First-principles data

We ran optB88-vdW on a neutral Ir vacancy (next to 6 Al and 5 Cu) in Ir2Cu3Al3 (P3m1) (32-atom cell, from the pure elements) (remark: doubtful: it includes the strain energy of another functional's geometry) and found that its defect formation enthalpy ΔH_f is 1.79 eV.
We ran DFT-PBEsol on a (110)-oriented MgTi4Rh5 surface (P4/mmm) (6.6-Å-thick slab) and found that its E_surf is 1.85 J m-2.
When a neutral interstitial K atom (K_i) in SrSi2-type barium silicide (24-atom supercell, Si-rich conditions) is calculated with DFT-PBEsol, the defect formation enthalpy ΔH_f is 4.40 eV.
We ran HSE12 on Ba2RhCu2 (R-3m) and found that its N(E) within ~0.4 eV of E_F is 0.515 states/eV per atom.
We ran DFT-PBEsol on substitutional Sn on the In site (Sn_In) in Ti2InN MAX phase (1 out of 8) and found that its N(E) within ~0.4 eV of E_F is 0.533 states/eV per atom.
When a (010) film of Nb3Ru (about 9 Å thick ({110} on the underlying cubic axes)) is calculated with DFT (r2SCAN), the electron work function is 4.49 eV.
We ran r²SCAN+rVV10 on a neutral vacancy on the O sublattice (V_O) (site 2 of 3) in FeSO4 (iron(II) sulphate) (Pmn21) (supercell size: 24 atoms) (remark: not the ground state) and found that its total spin magnetic moment of the cell is 16 μ_B and its largest local magnetic moment (spin contribution) is 3.601 μ_B.
When substitutional Fe on the Ni site (Fe_Ni) in Y2IrNi (P4/mmm) (1 out of 8) is calculated with DFT (r2SCAN), the N(E) within ~0.4 eV of E_F is 0.572 states/eV per atom, the DOS spin polarization near E_F is -11.07 % and the largest local magnetic moment (spin contribution) is 2.246 μ_B.
When a neutral vacancy on the In sublattice (V_In) (site 4 of 5) in In5Ga3As8 (Pm) (supercell size: 32 atoms) is calculated with hybrid DFT (HSE06), the calculated width of the largest electronic gap close to E_F is 0.525 eV and the calculated HOMO-LUMO gap is 0.000 eV.
We ran r²SCAN+D3(BJ) on PdPtIn2F12 (C2/m) (remark: doubtful: the cell and its end members may not have kept one structure) and found that its energy of mixing ΔE_mix (reference states: PtInF6 and PdInF6, both in space group C2/m) is -25.46 meV/atom.
We ran HSE06+D3 on a two-dimensional crystal of RhClI2 (C2/m) (2-layer) and found that its calculated bandgap is 2.25 eV.
We ran DFT (r2SCAN) on BaSrSn2N4 (I-4) and found that its C44 is 48.98 GPa, its Hill-averaged Poisson ratio is 0.336, its polycrystalline longitudinal elastic wave velocity v_l is 4.716 km/s, its S-wave velocity of the polycrystalline material is 2.343 km/s and its Debye temperature Θ_D from the average sound velocity is 299.5 K.
We ran DFT (r2SCAN) on Ga2AlAs2Sb (Pm) and found that its length of lattice vector a is 7.137 angstrom, its b-axis lattice constant is 4.123 angstrom and its unit-cell edge length c is 10.09 angstrom.
We ran rev-vdW-DF2+U on a (001) film of DyTiGe (about 8 Å thick, with Lu for the outermost Dy) and found that its N(E) within ~0.2 eV of E_F is 0.724 states/eV per atom.
We ran DFT (r2SCAN) on AuSbTe (C2/c) and found that its harmonic mean of the directional hole effective masses is 0.207 m_0.
Experimentally, undoped MgZn3Te4 (alloy, F-43m) has a band gap of 2.4 eV (UV-vis-NIR transmittance). When substitutional Ag on the Zn site (Ag_Zn) (site 2 of 2) in MgZn3Te4 (Amm2) (1 out of 12) is calculated with DFT (r2SCAN), the calculated width of the largest electronic gap close to E_F is 1.696 eV and the calculated HOMO-LUMO gap is 0.000 eV.
We ran DFT-PBEsol on Mn3Co (Fm-3m) (remark: doubtful) and found that its N(E) within ~0.4 eV of E_F is 1.203 states/eV per atom, its DOS spin polarization near E_F is 39.16 % and its largest local magnetic moment (spin contribution) is 2.528 μ_B.
When TiHf2NbC4 (R3m) is calculated with PET-OMAD-S (machine-learned potential), the ΔH_f is -0.90 eV per atom.
We ran r²SCAN+SOC on substitutional Mo on the Hf site (Mo_Hf) (site 2 of 2) in Hf2Zr2WC5 (R3m) (1 out of 6) (remark: doubtful: it includes the strain energy of another functional's geometry) and found that its substitutional energy is 2.26 eV.
When substitutional As on the C site (As_C) (site 6 of 6) in GeSi3C3Sn (P1) (1 out of 12) is calculated with DFT (LDA), the N(E) within ~0.4 eV of E_F is 0.143 states/eV per atom.
We ran hybrid DFT (HSE06) on a (110)-oriented WIr2Ga surface (P4/mmm) (8.0-Å-thick slab) (remark: doubtful: it includes the strain energy of another functional's geometry) and found that its E_surf is 2.87 J m-2.
When a (010) thin film of Rb2NiS2 (≈11-Å-thick layer with the outermost S substituted by Se, indices in the ordered crystal's lattice basis) is calculated with DFT (r2SCAN), the electron affinity χ is 3.64 eV.
We ran DFT-PBEsol on a neutral vacancy on the Na sublattice (V_Na) in NaBa3SbO6 (R-3c) (supercell size: 44 atoms) and found that its total spin magnetic moment of the cell is 0.949 μ_B and its largest local magnetic moment (spin contribution) is 0.066 μ_B.
When Cd4ZnHgS6 (Cm) is calculated with HSE12, the calculated bandgap is 2.24 eV.
When a (110)-oriented La2NiGa6 surface (Fm-3m) (9.4-Å-thick slab) is calculated with DFT (LDA), the electron work function is 4.07 eV.
We ran rSCAN on a neutral vacancy on the F sublattice (V_F) (next to 6 F and 3 Y) in YF3 (yttrium(III) fluoride) (P-3c1) (supercell size: 24 atoms) and found that its total spin magnetic moment of the cell is 1 μ_B and its largest local magnetic moment (spin contribution) is 0.191 μ_B.
Experimentally, Rh5Ge3 (Pbam) has a density of 11.6 g/cm³ (orthorhombic, pycnometric) and a = 5.42, b = 10.32, c = 3.96 Å (cell quoted from ICSD 42776, on the paper's own axes). When Rh5Ge3 (Pbam) is calculated with DFT (r2SCAN), the density is 10.72 g/cm^3, the mean NN distance is 2.430 angstrom, the length of lattice vector a is 5.480 angstrom, the b-axis lattice constant is 10.49 angstrom, the unit-cell edge length c is 3.947 angstrom and the average distance from Ge to its 6 nearest neighbors is 2.488 angstrom.
When the (110) surface of In2Ti2O7 (C2/m) (10.4 Å film) is calculated with DFT-PBEsol, the E_surf is 1.00 J m-2.
We ran r²SCAN+rVV10 on a substitutional Ir atom (Ir_Si) in elemental silicon-III (1 out of 64) and found that its calculated HOMO-LUMO gap is 0.000 eV.
We ran DFT-PBEsol on the (10-10) surface of UHg2 (P6/mmm) (8.8 Å film) and found that its electron work function is 4.47 eV.
We ran DFT-PBEsol on TiMo3Ga2C2 (P3m1) and found that its length of lattice vector a is 3.026 angstrom and its unit-cell edge length c is 13.11 angstrom.
We ran DFT-PBEsol on substitutional Ni on the Co site (Ni_Co) in ScCo4Al (F-43m) (1 out of 16) and found that its N(E) within ~0.4 eV of E_F is 1.193 states/eV per atom, its DOS spin polarization near E_F is -39.65 %, its total spin magnetic moment of the cell is 11.58 μ_B and its largest local magnetic moment (spin contribution) is 0.920 μ_B.